WC run on corundum-type Ga2O3 (remark: doubtful: the pseudopotential, basis or grid may have caused an error) finished: formation enthalpy = -1.9 eV atom⁻¹ [experiment: Ga2O3 (monoclinic, C2/m): formation enthalpy -1089.1 kJ/mol (298 K)]
MS2 run on cubic ZrO2 (Fm-3m) finished: V/N = 11 A^3/atom [experiment: volume 10.99 Å³/atom (diffraction)]
TPSS run on cubic perovskite CsPbBr3 finished: V/N = 44 A^3/atom [experiment: volume 40.45 Å³/atom (diffraction)]
GGA-PBE run on NaLi3C2O6 (C2/m) finished: length of lattice vector a = 9.677 Å, lattice constant b = 4.892 Å, lattice parameter c = 5.850 Å, mass per unit volume = 1.965 g/cc, mean nearest-neighbor separation = 1.557 Å, β (conventional cell) = 91.25 °
GGA-PBE run on hafnium zirconium niobium selenide (HfZrNbSe6), free-standing 2D crystal, in-plane εxx = εyy = +1.5% finished: total energy per atom referenced to zero strain = 4.290 meV atom⁻¹, average in-plane stress (tensile positive) = 1.146 N/m
PW91 run on chromium titanium hafnium nitride (CrTiHfN3) (P3m1) finished: density of states within about 0.4 eV of the Fermi energy = 0.326 states/eV per atom, maximum local spin moment = 2.057 μ_B
HSE06@PBE run on Ga4SeS3 (P3m1) finished: computed min. direct gap = 2.231 eV
PET-MAD-S 1.6 (machine-learned potential) run on Hf5CN4 (R-3m) finished: lowest q = 0 optical phonon frequency ν_opt (minus sign if imaginary) = 74.88 1/cm
GGA-PBE run on scandium bismuth titanium oxide (ScBi2TiO6) (R3) finished: mass per unit volume = 7.590 g/cc, mean nearest-neighbor separation = 2.089 Å, length of lattice vector a = 5.806 Å, lattice parameter c = 13.64 Å, average of the 6 shortest interatomic distances from the Ti site = 2.052 Å
GGA-PBEsol run on ordered Mg0.6Zn0.4O (R-3m) finished: V/N = 9 A^3/atom
PET-MAD-S 1.6 (machine-learned potential) run on simple cubic Sb, under an applied pressure of 0.5 GPa finished: V/N = 29 A^3/atom [experiment: Sb (Pm-3m) at ambient pressure: volume 31.55 Å³/atom (diffraction)]
r²SCAN run on barium bismuth tantalum oxide (Ba2BiTaO6) (Fm-3m), in the unit cell of Pb2BiTaO6 finished: computed band-gap energy = 2.9 eV [experiment: Ba2BiTaO6 (R-3): band gap 3.2 eV (film, 40 nm, optical absorption)]
PET-OMat-S (machine-learned potential) run on K2NiO2 (I4/mmm) finished: V/N = 21 A^3/atom [experiment: volume 20.06 Å³/atom (diffraction)]
GGA-PBEsol run on Ba2La2MnO6 (I4/mmm), -0.5% uniaxial strain along [110] finished: length of lattice vector a = 3.772 Å, lattice parameter c = 25.37 Å, mass per unit volume = 6.472 g/cc, mean nearest-neighbor separation = 2.263 Å, distance from manganese to the closest atom in its first coordination shell = 1.886 Å, maximum distance from Mn to its first-shell neighbors = 1.886 Å
MACE-MPA-0 (machine-learned potential) run on Li2Fe2CS (P4mm) finished: arithmetic mean of the Voigt and Reuss shear moduli = 37.95 GPa, modulus of elasticity (Hill average) = 94.09 GPa, elastic modulus C11 = 215.4 GPa, elastic modulus C12 = 55.65 GPa, elastic modulus C13 = 31.66 GPa, elastic modulus C33 = 42.46 GPa
HSE06@PBE run on paraelectric LiNbO3, (0001) plane strained biaxially by -0.5% finished: computed min. direct gap = 4.554 eV [experiment: unstrained LiNbO3 (R3c): smallest direct gap 3.9 eV (single crystal, 298 K, direct transition)]
GGA-PBE run on Pb5STe4 (I4/mmm), +1.5% uniaxial strain along [100] finished: computed band-gap energy = 0.4 eV
GGA-PBE run on HfTiSi4 (Amm2), +1.5% biaxial strain in the (001) plane finished: V/N = 16 A^3/atom
GGA-PBEsol run on tungsten rhenium oxide (WReO6) (P4/mmm), (001) plane strained biaxially by -2.4% finished: V/N = 13 A^3/atom
GGA-PBE run on ordered Cd0.5Hg0.5Se (P3m1), ε_[1-100] = +1.5%, uniaxial finished: V/N = 30 A^3/atom
Tersoff (force field) run on zinc-blende Si0.5Ge0.5, (110) plane strained biaxially by +1.2% finished: V/N = 22 A^3/atom
GGA-PBE run on cerium silver copper germanide (CeAgCuGe2) (I-4m2), biaxially strained by +1% in the (001) plane, cell otherwise fixed finished: maximum local spin moment = 0.678 μ_B, total energy per atom referenced to zero strain = 2.354 meV atom⁻¹, mean biaxial stress (tension positive) = 1.827 GPa
MACE-MPA-0 (machine-learned potential) run on palladium gold tin antimonide (PdAuSn4Sb4) (C222), ε_[010] = +2.4%, uniaxial finished: total energy per atom referenced to zero strain = 2.151 meV atom⁻¹, longitudinal stress in uniaxial tension (+) or compression (−) = 1.094 GPa
GGA-PBE run on lithium zirconium molybdenum oxide (Li2ZrMoO6) (R3) (remark: doubtful) finished: CBM effective mass = 1.55 m_e